DFT results

| Compound | Space group | Case | experiment | Functional | Remark | Result |
|---|---|---|---|---|---|---|
| Sc2Ge2O7 | P2_1/m | (011) face | - | r2SCAN+rVV10 | - | surface energy σ 1.21 J m-2 |
| IrGa3 | P4_2/mnm | H_i | - | DFT (r2SCAN) | may include the filling of a band | binding energy Eb of one inserted H atom -0.13 eV |
| Ag2InAlSe4 | I-4 | - | - | DD-RSH-CAM with spin-orbit coupling | - | calculated band gap 2.03 eV |
| Lu3C2Sb | P6_3/mmc | (10-10) face | - | DFT (r2SCAN) | - | surface energy σ 1.28 J m-2 |
| Ca2In2O5 | Ima2 | - | - | hybrid DFT (HSE06) | or more | min[E_CB2(k) − E_CB1(k)] for k near the CBM (HSE06) 3 eV |
| MgZnS2 | Pmn2_1 | - | - | r2SCAN+rVV10 | - | G 26 GPa; E 70 GPa |
| Fe5Ga3 | Cmmm | (221) face | - | RPBE | - | ΔE_N (RPBE) -0.23 eV |
| beta-Mn-type Mo3Al2C | - | - | bulk modulus 221 GPa (β-Mn type, polycrystal, 298 K, Birch equation of state fit, B0' = 2.3, high-pressure synchrotron XRD) | DFT-PBEsol | - | B0 235 GPa |
| TiWB | Cmcm | - | - | DFT (r2SCAN) | −1.93 eV on another face | meta-GGA (r2SCAN) adsorption energy for *F -2.322 eV |
| hexagonal Gd2O3 | P-3m1 | - | - | PBEsol, at the ground state's structure | - | Ce(III) 5d level depth below EC (est.) 0.49 eV |
| Co3GaPb2 | P6/mmm | - | - | DFT (r2SCAN) | - | net magnetization 0.81 Bohr magnetons per atom |
| GeAs2Se4 | R-3m | - | - | r2SCAN+rVV10 | - | E_f -0.12 eV per atom |
| Ca2Pt2Ga | C2/c | (110) face | - | DFT (LDA) | - | vacuum work function 2.76 eV |
| Ba2Zn2B6O13 | P-1 | - | - | r2SCAN+rVV10 | - | G 29 GPa; E 77 GPa |
| MgPt7Si2 | I4/mmm | - | - | r2SCAN+rVV10 | - | G 78 GPa; E 209 GPa |
| SrVO3Cl | Pnma | - | - | hybrid DFT (HSE06) | - | calculated band gap 3.62 eV |
| AgCuGa2Te2Se2 | C2 | (11-1) face | - | r2SCAN+rVV10 | - | surface energy σ 0.50 J m-2 |
| Hf(CN2)2 | Pbcn | Sc_Hf | - | the study of a defect (r2SCAN, along one configuration coordinate) | - | defect luminescence FWHM at 300 K 0.56 eV; Huang-Rhys factor of the defect 8.9 |
| BaZn2O3 | Pna2_1 | - | - | DFT (r2SCAN) | - | net magnetization 0.00 Bohr magnetons per atom |
| Ba2DyBiO6 | Fm-3m | (311) face | - | DFT (r2SCAN) | - | surface energy σ 1.15 J m-2 |
| Zn24Ga23AsO24N24 | Cm | - | - | DFT (r2SCAN) | - | average volume per atom 11.7 Å^3/atom |
| MgB2O4 | P21/c | - | - | DFT (r2SCAN) | - | G 108 GPa; E 265 GPa |
| Fe13Ge3 | Pm-3m | (111) face | - | DFT (r2SCAN) | - | surface energy σ 2.08 J m-2 |
| Y6GaTe3S2 | C2/m | - | - | r2SCAN+rVV10 | - | calculated band gap 0.00 eV |
| ZnBeO2 | Pna21 | neutral Zn vacancy, Zn-rich | - | r2SCAN+rVV10 | - | defect formation enthalpy ΔHf 6.28 eV |
| TlCu4S3 | P4/mmm | (001) face, another cut of the same face | - | DFT (r2SCAN) | - | surface energy σ 0.39 J m-2 |
| Sc2S3 | Fddd | - | band gap 2.53 eV (powder, diffuse reflection spectroscopy) | r2SCAN+rVV10 | - | calculated band gap 1.30 eV |
| In2GeTe | I-42d | (110) face | - | the study of adsorption in HSE06+D4 (starting from r2SCAN's structures) | - | energy change on hydrogen adsorption using the HSE06 hybrid functional with Grimme's D4 dispersion 0.18 eV |
| Rh2As | Pnma | (112) surface | - | DFT (r2SCAN) | - | vacuum work function 4.76 eV |
| Ag16GaAl15Se8S24 | P1 | - | - | r2SCANh | - | E_f -0.89 eV per atom |
| AgSb2Te4 | R-3m | - | - | r2SCAN+D4 | - | average volume per atom 30.1 Å^3/atom |
| Ca2GdO3 | P-3m1 | interstitial Ni | - | DFT (r2SCAN) | with one O atom pushed out of its site, with the framework broken | binding energy Eb of one inserted Ni atom -3.85 eV |